AuPd [Pmmn]; DFT-r2SCAN; ρ(300 K): 3 μΩ·cm [experiment: AuPd (alloy, Fm-3m): resistivity = 23.53 μΩ cm (293 K, recommended value from a critical evaluation of measurements)]
Zn4S3Te [R3m], -4.5% uniaxial strain along [0001], other dimensions held; vdW-DF3-opt2; strain energy: 17.92 meV per atom; uniaxial stress (+ tensile, − compressive): -5.991 GPa
Fr4K2IBr5 [Cm]; r²SCAN+D3(BJ); electron effective mass: 0.35 m_0
BeGaAlTe4 [I-4], +1.6% biaxial (001) strain at constant perpendicular cell length; DFT-r2SCAN; lowest Γ-point phonon frequency excluding acoustic modes (imaginary reported as negative): 72.93 cm^-1
YZn3Ga4 [P4/mmm]; DFT-r2SCAN; density of electronic states g(E) within roughly 0.2 eV on either side of the Fermi level: 0.165 states/eV per atom
LaLuY2O6 [Pm]; SevenNet-l3i5 (machine-learned potential); E_form: -3.5 eV atom⁻¹
ordered YSi0.5Ge1.5 [C2221]; BEEF-vdW; calculated bandgap: 0.0 eV
MgH4O2Br2 [C2/m]; DFT-r2SCAN; V/N: 16 A^3/atom
PdAg [P-6m2]; BEEF-vdW; density of electronic states g(E) within roughly 0.2 eV on either side of the Fermi level: 0.502 states/eV per atom; ⟨vF⟩: 6.199 10⁵ m/s; unscreened plasma energy averaged over polarisation directions: 5.942 eV; ωp (basal plane): 6.063 eV; Drude plasma energy ħω_p along the c axis: 5.692 eV; orientation-averaged ρλ product: 9.955 10⁻¹⁶ Ω m²
Mg2GeZnO4 [Pmm2], on the lattice of Mg2SnZnO4; QSGW; calculated bandgap: 3.4 eV
In3P2Sb [I-4m2]; r²SCAN+rVV10; V/N: 28 A^3/atom
AlB2-type ScB2 [P6/mmm]; mBEEF; density of electronic states g(E) within roughly 0.4 eV on either side of the Fermi level: 0.274 states/eV per atom
SrRhGe3 [I4mm], under 7.5 GPa; DFT-r2SCAN; dilatation ΔV/V: -6.939 %
Cd3SSe2 [P3m1]; M06-2X; calculated Eg (direct): 3.997 eV
CaAl2S4 [Cccm]; DFT-HSE06; calculated bandgap: 4.9 eV [experiment: CaAl2S4 (Fddd): band gap = 4.63 eV (single crystal, 300 K, optical energy gap)]
LiAg4H5 [I4/m]; SevenNet-l3i5 (machine-learned potential); V/N: 11 A^3/atom
RbLiO [P4/nmm]; DFT-PBEsol (remark: doubtful); mh* (harmonic average over directions): 1.076 m_0
WZ InP; DFT-r2SCAN; lowest Γ-point phonon frequency excluding acoustic modes (imaginary reported as negative): 54.34 cm^-1; average lattice thermal conductivity at room temperature: 73.27 W/(m K); in-plane (⊥ c) lattice thermal conductivity at room temperature: 74.29 W/(m K); phonon thermal conductivity along the c-axis at room temperature: 71.23 W/(m K); directionally averaged lattice thermal conductivity at room temperature without isotope scattering: 73.90 W/(m K) [experiment: InP (F-43m): thermal conductivity = 68 W/(m K) (300 K, handbook value), thermal conductivity = 66.9 W/(m K) (298 K); InP (zincblende, F-43m): thermal conductivity = 0.7 W/(cm K), or 70 W/(m K) (300 K)]
Ru5Si [P2/m]; LAK; calculated bandgap: 0.0 eV
SrMg5P4 [P-3m1]; PET-OMat-S+D3(BJ) (machine-learned potential); elastic modulus C44: 41.91 GPa; VRH Poisson's ratio: 0.258; speed of sound (longitudinal, polycrystalline): 6.423 km/s; polycrystalline transverse sound velocity: 3.667 km/s; Debye temperature from elastic constants: 442.8 K
KSrMg4 [F-43m]; DFT-PBEsol (remark: without LO-TO splitting); top zone-centre optical mode: 230 cm^-1
InGaAl2N4 [I-4], +3% biaxial strain in the (001) plane; DFT-r2SCAN; length of lattice vector a: 4.706 Å; cell parameter along the c axis: 8.712 Å; mass density: 5.069 g/cm^3; mean nearest-neighbor separation: 1.946 Å; shortest N–neighbor distance in the first coordination shell: 1.899 Å; distance from nitrogen to the furthest atom in its first coordination sphere: 2.158 Å
Cu2ZnSnS2Te2 [Fmm2], under 4 GPa; DFT-PBEsol (remark: without LO-TO splitting); top zone-centre optical mode: 313 cm^-1
RhAg5 [P4/mmm]; DFT-r2SCAN; lowest Γ-point phonon frequency excluding acoustic modes (imaginary reported as negative): 53.23 cm^-1